DFT results

ScAuGe in P6$_{3}$mc, In$_{\mathrm{Au}}$, 1 of 12 replaced | DFT-PBE (remark: doubtful) | average DOS within approximately ±0.4 eV of the Fermi level: 0.359 states/eV per atom
PdPtTe$_{2}$ in Pm, Al$_{\mathrm{Pt}}$ (site 2 of 3), x_Al = 25% | DFT-PBE | average DOS within approximately ±0.4 eV of the Fermi level: 0.279 states/eV per atom
C54-TiSi$_{2}$, Nb$_{\mathrm{Ti}}$, x_Nb = 25% | RPBE | average DOS within approximately ±0.4 eV of the Fermi level: 0.304 states/eV per atom
half-Heusler VCoSb, Ta$_{\mathrm{V}}$, 1 of 8 replaced | DFT-PBEsol (remark: doubtful) | average DOS within approximately ±0.4 eV of the Fermi level: 0.952 states/eV per atom | spin polarization near the Fermi level: 83.47 %
NiPtSi in P-62m | DFT-PBEsol | average DOS within approximately ±0.4 eV of the Fermi level: 0.269 states/eV per atom
Li$_{2}$AgIn in F-43m | revTPSS | average DOS within approximately ±0.4 eV of the Fermi level: 0.334 states/eV per atom
Ru$_{3}$Ti$_{2}$Al in P-3m1 | DFT (LDA) | average DOS within approximately ±0.4 eV of the Fermi level: 0.455 states/eV per atom
InAlAsSb in R3m | DFT-PBEsol | average DOS within approximately ±0.4 eV of the Fermi level: 0.450 states/eV per atom
Hf$_{4}$AlN$_{3}$ in P6$_{3}$/mmc, C$_{\mathrm{N}}$ (site 1 of 2), x_C = 5.56% | DFT-PBE | average DOS within approximately ±0.4 eV of the Fermi level: 0.206 states/eV per atom
KAg3Se2 in C2/m | DFT-PBEsol (remark: doubtful) | average DOS within approximately ±0.4 eV of the Fermi level: 0.057 states/eV per atom
Mg$_{4}$P$_{2}$Se in P4/mmm, neutral V$_{\mathrm{P}}$, 28-site supercell | DFT-r2SCAN | average DOS within approximately ±0.4 eV of the Fermi level: 0.197 states/eV per atom
Hf$_{3}$Zr$_{2}$N$_{5}$ in C2/m, Mo$_{\mathrm{Hf}}$ (site 2 of 2), 1 of 9 replaced | DFT-PBEsol | average DOS within approximately ±0.4 eV of the Fermi level: 0.297 states/eV per atom
HfMo$_{2}$Nb$_{2}$C$_{5}$ in Imm2 | LAK | average DOS within approximately ±0.4 eV of the Fermi level: 0.427 states/eV per atom
WMoTe$_{4}$, two-dimensional (2D) nanosheet | r2SCAN+rVV10 | average DOS within approximately ±0.4 eV of the Fermi level: 0.200 states/eV per atom
TaNb$_{2}$CN$_{2}$ in P3m1, Zr$_{\mathrm{Nb}}$ (next to 3 C and 3 N), 1 of 8 replaced | DFT-PBE | average DOS within approximately ±0.4 eV of the Fermi level: 0.439 states/eV per atom
Cu$_{5}$Ag$_{3}$ in I4/mmm | DFT-r2SCAN | average DOS within approximately ±0.4 eV of the Fermi level: 0.295 states/eV per atom | shear modulus (VRH average): 44.31 GPa | aggregate Young's modulus Y (VRH): 119.7 GPa | VRH Poisson's ratio: 0.351 | isotropic aggregate V$_{P}$: 4.461 km s⁻¹ | transverse sound velocity v$_{t}$ of the polycrystalline aggregate: 2.136 km s⁻¹
MgCuSb in I-4m2, neutral Sb vacancy, under -1.5% of biaxial strain in the (001) plane, 24-atom cell | DFT-PBEsol | average DOS within approximately ±0.4 eV of the Fermi level: 0.173 states/eV per atom
CoCuSi$_{4}$ in R-3m, As$_{\mathrm{Si}}$ (10-fold site), biaxially strained by +4.5% in the (0001) plane ({111} in cubic notation), substituted fraction 1/16 | DFT-PBE | average DOS within approximately ±0.4 eV of the Fermi level: 0.338 states/eV per atom
NaLiSn$_{4}$As$_{4}$ in P-1, In$_{\mathrm{Sn}}$ (site 1 of 2), 1 of 12 replaced | DFT-PBE | average DOS within approximately ±0.4 eV of the Fermi level: 0.277 states/eV per atom
ZrTiSe$_{4}$, Nb$_{\mathrm{Ti}}$ in a sheet, x_Nb = 16.7% | GFN1-xTB (tight binding) (remark: doubtful: the average over energy may be far from the value at the Fermi level itself, and can even change the other way) | average DOS within approximately ±0.4 eV of the Fermi level: 0.914 states/eV per atom
RuNiAl$_{2}$ in Fm-3m, neutral Al$_{\mathrm{Ru}}$, 32-site supercell | DFT-PBE | average DOS within approximately ±0.4 eV of the Fermi level: 0.403 states/eV per atom
MgTiB4 in P6/mmm | DFT-PBEsol | average DOS within approximately ±0.4 eV of the Fermi level: 0.164 states/eV per atom
B2 MgSc in Pm-3m | r2SCAN+SOC | average DOS within approximately ±0.4 eV of the Fermi level: 1.004 states/eV per atom
Hf$_{3}$Se$_{4}$Te$_{2}$ in P-3m1 | PBE+D3(BJ) | average DOS within approximately ±0.4 eV of the Fermi level: 0.200 states/eV per atom
Sr$_{2}$Sc$_{2}$CAs$_{2}$ in P-6m2 | SCAN | average DOS within approximately ±0.4 eV of the Fermi level: 0.384 states/eV per atom
SnPb$_{2}$SiGe$_{4}$ in Amm2 | DFT-r2SCAN | average DOS within approximately ±0.4 eV of the Fermi level: 0.101 states/eV per atom | frequency of the highest optical mode at Γ in the computed cell: 337.9 cm-1 | formation energy referenced to the Amm2 phases of SnSi$_{3}$Ge$_{4}$ and SnPb$_{3}$Ge$_{4}$: 40.05 meV per atom
ε-Fe$_{3}$N | optB88-vdW | average DOS within approximately ±0.4 eV of the Fermi level: 0.881 states/eV per atom | spin polarization near the Fermi level: -37.53 % | maximum local spin moment: 1.959 μB [experiment: ordered moment 2 μB (powder, for Fe, SQUID magnetometry)]
HfNbSnS6 in P3m1 | r2SCAN+D3(BJ) | average DOS within approximately ±0.4 eV of the Fermi level: 0.237 states/eV per atom
MoCrC$_{2}$ in P-3m1, neutral V$_{\mathrm{Mo}}$, 36-site supercell | DFT-PBEsol | average DOS within approximately ±0.4 eV of the Fermi level: 0.537 states/eV per atom
B-phase VO$_{2}$, (100) facet, 17.2 Å thick | DFT-r2SCAN | average DOS within approximately ±0.4 eV of the Fermi level: 0.316 states/eV per atom | spin polarization near the Fermi level: 98.83 % | maximum local spin moment: 1.149 μB
Ag in I4/mmm | DFT-PBE | average DOS within approximately ±0.4 eV of the Fermi level: 0.267 states/eV per atom
Ti$_{2}$ReB$_{2}$ in P4/mbm | DFT (LDA) | average DOS within approximately ±0.4 eV of the Fermi level: 0.297 states/eV per atom